DFT-PBE run on Sc2AlGaO6 (No. 8), -1.2% equibiaxial strain in (010) finished: strain energy Es = 3.882 meV/atom, average in-plane stress (tensile positive) = -4.293 GPa
DFT-PBE run on MgCo22C6 (No. 225) finished: largest local spin magnetic moment μ_spin = 2.010 μB
DFT-r2SCAN run on Sn2Si4C5Ge (No. 6), +1.2% strain applied along the [100] axis finished: volume per atom = 13 Å³ per atom
DFT-PBEsol run on NbMo5 (Cmmm) finished: maximum first-shell Mo–neighbour separation r_max = 3.203 Å
DFT-PBE run on Fe14CoNi (No. 221) finished: largest local spin magnetic moment μ_spin = 2.510 μB
rVV10 run on orthorhombic iron selenide (No. 67), -1.5% equibiaxial strain in (001) finished: volume per atom = 19 Å³ per atom; vs measured: unstrained FeSe (P4/nmm): volume = 19.68 Å³/atom (293 K, diffraction)
SevenNet-l3i5 (machine-learned potential) run on TaV2WO8 (No. 35) (remark: not the ground state; doubtful: it relaxed to a cell whose proportions differ from the given one's by over 8%; without LO-TO splitting) finished: highest optical phonon frequency at Γ = 791 cm⁻¹
DFT-PBE run on ordered Ir2Ge0.5Si0.5 (No. 187) finished: density ρ = 16.78 g/cm^3, mean nearest-neighbor separation = 2.535 Å, a = 4.232 Å, cell parameter along the c axis = 5.546 Å, average Ir-site bond length (first coordination sphere) = 2.760 Å